## Co3C2 [P-3m1]
r²SCAN results
maximum local moment m_max: 1.96 μ_B
Js: 1.42 T
absolute value of the spin polarization at EF: 53 %
energy advantage of parallel spin alignment over the best alternative arrangement: 15 meV per magnetic atom

## tetragonal VMo2Cr [P4/nmm]
r²SCAN results
maximum local moment m_max: 2.78 μ_B
Js: 0.00 T
absolute value of the spin polarization at EF: 0.00 %

## cubic Mn3NiSi [P2_13]
r²SCAN results
maximum local moment m_max: 3.55 μ_B
Js: 0.00 T
absolute value of the spin polarization at EF: 0.00 %
energy advantage of parallel spin alignment over the best alternative arrangement: -66 meV per magnetic atom

## orthorhombic FeTa3N6 [Pna2_1]
r²SCAN results
maximum local moment m_max: 3.30 μ_B
Js: 0.00 T
energy advantage of parallel spin alignment over the best alternative arrangement: -309 meV per magnetic atom

## triclinic W4CrFePtCu [P-1]
r²SCAN results
maximum local moment m_max: 3.23 μ_B
Js: 0.20 T
absolute value of the spin polarization at EF: 11 %
energy advantage of parallel spin alignment over the best alternative arrangement: -109 meV per magnetic atom

## orthorhombic LaCr3 [Cmcm]
r²SCAN results
maximum local moment m_max: 3.16 μ_B
Js: 0.00 T
absolute value of the spin polarization at EF: 0.00 %

## rhombohedral Li7Mn9Rh7O32 [R3m]
r2SCAN+U results
remark: the magnetic order is undecided
maximum local moment m_max: 2.71 μ_B
Js: 0.55 T
energy advantage of parallel spin alignment over the best alternative arrangement: 0.0 meV per magnetic atom

## TiCr2In [P4/nmm]
r²SCAN results
maximum local moment m_max: 3.10 μ_B

## monoclinic Pt3AgO [C2/m]
r²SCAN results
remark: the magnetic order is undecided
maximum local moment m_max: 0.06 μ_B
Js: 0.01 T
absolute value of the spin polarization at EF: 0.00 %

## rhombohedral Cs2Ba4Fe4Sn3O17 [R32]
HSE06 results
maximum local moment m_max: 3.70 μ_B
Js: 0.00 T
energy advantage of parallel spin alignment over the best alternative arrangement: -228 meV per magnetic atom

## trigonal CoHfS3 [P-3m1]
HSE06+D3 results
remark: the magnetic order is undecided
maximum local moment m_max: 2.37 μ_B
Js: 0.00 T

## Co5Ni4C [Immm]
r²SCAN results
maximum local moment m_max: 2.04 μ_B
Js: 1.20 T
absolute value of the spin polarization at EF: 54 %
energy advantage of parallel spin alignment over the best alternative arrangement: 106.9 meV per magnetic atom

## orthorhombic Cr2(OH)3Cl3 [Fdd2]
r2SCAN+U results
remark: the magnetic order is undecided
maximum local moment m_max: 2.47 μ_B
Js: 0.45 T
energy advantage of parallel spin alignment over the best alternative arrangement: 0.0 meV per magnetic atom

## monoclinic FeO (iron(II) oxide) [P2_1/c]
r2SCAN+U results
maximum local moment m_max: 3.30 μ_B
Js: 0.00 T
energy advantage of parallel spin alignment over the best alternative arrangement: -82 meV per magnetic atom
experiment: FeO (Fm-3m): ordered moment = 4.03 μB (for Fe, for the composition Fe₀.₉₉O, at 8 K, by neutron diffraction, on a powder)

## trigonal Ti11CrAl6N6 [P31m]
r²SCAN results
maximum local moment m_max: 2.15 μ_B
Js: 0.00 T
absolute value of the spin polarization at EF: 0.00 %
energy advantage of parallel spin alignment over the best alternative arrangement: -78 meV per magnetic atom

## monoclinic Cu3Zn2O5 [P2]
r²SCAN results
maximum local moment m_max: 0.62 μ_B
energy advantage of parallel spin alignment over the best alternative arrangement: -48 meV per magnetic atom

## EuNi3N3 [Pmm2]
r²SCAN results
remark: the magnetic order is undecided
maximum local moment m_max: 6.50 μ_B
Js: 0.49 T
absolute value of the spin polarization at EF: 66 %

## Sr2NbO4 [I4/mmm]
r²SCAN results
maximum local moment m_max: 0.29 μ_B
Js: 0.00 T
absolute value of the spin polarization at EF: 0.00 %
energy advantage of parallel spin alignment over the best alternative arrangement: -6.1 meV per magnetic atom

## orthorhombic NiCoScF7 [C222_1]
r2SCAN+U results
maximum local moment m_max: 2.61 μ_B
Js: 0.00 T
energy advantage of parallel spin alignment over the best alternative arrangement: -11 meV per magnetic atom

## Na3CoO(CO3)2 [P-1]
HSE06 results
remark: the magnetic order is undecided
maximum local moment m_max: 2.66 μ_B
Js: 0.00 T

## triclinic NbVF6 [P-1]
r2SCAN+U results
maximum local moment m_max: 2.20 μ_B
Js: 0.40 T
energy advantage of parallel spin alignment over the best alternative arrangement: 2 meV per magnetic atom

## rutile VO2 [P42/mnm]
r2SCAN+U results
maximum local moment m_max: 0.85 μ_B
Js: 0.40 T

## HfFeZn2 [P3m1]
r²SCAN results
remark: the magnetic order is undecided
maximum local moment m_max: 2.35 μ_B
Js: 0.28 T
absolute value of the spin polarization at EF: 14 %
energy advantage of parallel spin alignment over the best alternative arrangement: 1 meV per magnetic atom

## rhombohedral V10Si3O16 [R-3m]
r2SCAN+U results
maximum local moment m_max: 2.18 μ_B
Js: 0.00 T
energy advantage of parallel spin alignment over the best alternative arrangement: -308 meV per magnetic atom

## NdCr2Fe2Al8 [Fmmm]
r²SCAN results
remark: 4f moments left out
maximum local moment m_max: 2.93 μ_B
Js: 0.23 T
absolute value of the spin polarization at EF: 20 %
energy advantage of parallel spin alignment over the best alternative arrangement: -159 meV per magnetic atom

## monoclinic RbN [C2/m]
r²SCAN results
maximum local moment m_max: 0.28 μ_B
Js: 0.00 T
energy advantage of parallel spin alignment over the best alternative arrangement: -9 meV per magnetic atom

## trigonal TiCoNi2Sb4 [P3m1]
r2SCAN+rVV10 results
remark: the magnetic order is undecided
maximum local moment m_max: 0.83 μ_B
Js: 0.07 T
absolute value of the spin polarization at EF: 6 %
energy advantage of parallel spin alignment over the best alternative arrangement: 0.0 meV per magnetic atom

## orthorhombic Ni9Sn [Cmmm]
r²SCAN results
remark: the magnetic order is undecided
maximum local moment m_max: 0.86 μ_B
Js: 0.53 T
absolute value of the spin polarization at EF: 69 %
energy advantage of parallel spin alignment over the best alternative arrangement: 0.0 meV per magnetic atom

## triclinic Zn3AlCrN4 [P1]
r²SCAN results
remark: the magnetic order is undecided
maximum local moment m_max: 1.69 μ_B
Js: 0.12 T
absolute value of the spin polarization at EF: 49 %

## monoclinic Fe3Ni3Sb4 [C2/m]
r2SCAN+rVV10 results
remark: the magnetic order is undecided
maximum local moment m_max: 2.84 μ_B
Js: 0.57 T
absolute value of the spin polarization at EF: 26 %

## Mg4CoFe10O20 [I41/a]
HSE06 results
maximum local moment m_max: 4.06 μ_B
Js: 0.00 T
energy advantage of parallel spin alignment over the best alternative arrangement: -15 meV per magnetic atom

## monoclinic Fe2P3O10Cl [C2]
r²SCAN results
maximum local moment m_max: 3.82 μ_B
Js: 0.00 T
energy advantage of parallel spin alignment over the best alternative arrangement: -32 meV per magnetic atom